DFT results

When unstrained PtMn (P4/mmm) is measured, the volume is 13.79 Å³/atom (diffraction). When PtMn [P4/mmm] (+0.8% uniaxial strain along [001]) is calculated with MACE-MPA-0 (machine-learned potential), the atomic volume is 15.0 Å^3/atom.

We ran rVV10 on GaHTe [P-1] and found that its lowest zone-center optical phonon frequency (negative if imaginary) is 44.16 cm^-1.

We ran DFT-PBEsol on MgMn2Sc3 [P4/mmm] and found that its E_form is 0.05 eV/atom.

We ran DFT-r2SCAN on ordered LiAgSe0.5Te0.5 [P-6m2] and found that its E_form is -0.58 eV/atom.